DFT results

tetragonal Ge$_{2}$Mo / PET-OMat-S (machine-learned potential) / volume 15.4 Å³/atom; vs measured: Ge2Mo (Pnma): volume 15.65 Å³/atom (diffraction)
tetragonal MgS$_{4}$Zn$_{3}$ (P-4m2, tetragonal) / r2SCAN / volume 20.3 Å³/atom
LiIrSe₂ (R3̄m, no. 166) / PBEsol / volume 18.2 Å³/atom
rhombohedral MoNb$_{3}$S$_{8}$ (R3m, rhombohedral) / HSE06+D3(BJ) / volume 17.6 Å³/atom